First-principles data

SevenNet-l3i5 (machine-learned potential) run on tetragonal Co2PtPd in #99 finished: bulk elastic modulus = 176 GPa
PET-OMat-S (machine-learned potential) run on rhombohedral Pd3Cu3Sn2 in #160 finished: bulk elastic modulus = 128 GPa
DFT (PBEsol) run on tetragonal cadmium gallium oxide (CdGa2O4) in #82 finished: bulk elastic modulus = 80 GPa
MACE-MPA-0 (machine-learned potential) run on rhombohedral Zn2HfSiO6 in #146 finished: bulk elastic modulus = 128 GPa
MACE-MPA-0 (machine-learned potential) run on CuPt-ordered Ga2PAs in R3m finished: bulk elastic modulus = 75 GPa
DFT (PBE) run on cubic RbPbI3 in Pm-3m finished: bulk elastic modulus = 15 GPa
DFT (PBEsol) run on CaMgS2 in R-3m, on the lattice of SrMgS2 finished: bulk elastic modulus = 46 GPa
PET-OMat-S (machine-learned potential) run on rhombohedral lithium gallium ditelluride (LiGaTe2) in #160, cell parameters taken from LiInTe2 finished: bulk elastic modulus = 12 GPa
SevenNet-0 (machine-learned potential) run on GaAl2P2As in Cm finished: bulk elastic modulus = 77 GPa
PET-MAD-S 1.6 (machine-learned potential) run on monoclinic Ag5CuIn2 in #6 finished: bulk elastic modulus = 83 GPa
DFT (PBEsol) run on tetragonal PbAl2ZrO6 in #123 finished: bulk elastic modulus = 206 GPa
AM05 run on CdO in F-43m finished: bulk elastic modulus = 100 GPa; vs measured: CdO (monteponite, Fm-3m): bulk modulus = 148 GPa (298 K, isothermal, K' fixed at 4)
DFT (PBE) run on orthorhombic SrCaZr2O6 in #65 finished: bulk elastic modulus = 146 GPa
DFT (PBEsol) run on rhombohedral TiSiC2 in #160 finished: bulk elastic modulus = 190 GPa
MACE-MPA-0 (machine-learned potential) run on orthorhombic AgNi2Sn in #25 finished: bulk elastic modulus = 118 GPa
vdW-DF-C09 run on zinc-blende ZnO finished: bulk elastic modulus = 154 GPa; vs measured: ZnO (wurtzite, P63mc): bulk modulus = 142.6 GPa
PET-OMat-S (machine-learned potential) run on orthorhombic Mg2Hg2STe3 in #25 finished: bulk elastic modulus = 36 GPa
PET-MAD-S 1.6+D3(BJ) (machine-learned potential) run on trigonal Sn4Se5S3 in #156 finished: bulk elastic modulus = 38 GPa
MACE-MPA-0 (machine-learned potential) run on orthorhombic ScHf2Nb in #25 finished: bulk elastic modulus = 112 GPa
PET-OMat-S (machine-learned potential) run on trigonal CoCuAl in #156 finished: bulk elastic modulus = 133 GPa
MACE-MPA-0 (machine-learned potential) run on monoclinic Ti2ZrMoSi4 in #12 finished: bulk elastic modulus = 140 GPa
MACE-MPA-0 (machine-learned potential) run on HfZr2S6 in P-3m1 finished: bulk elastic modulus = 84 GPa
DFT (LDA) run on KYS2 in R-3m, on the lattice of KBiS2 finished: bulk elastic modulus = 39 GPa
PBE+D3(BJ) run on wurtzite indium monophosphide finished: bulk elastic modulus = 65 GPa; vs measured: InP (F-43m): bulk modulus = 71 GPa (from measured elastic constants)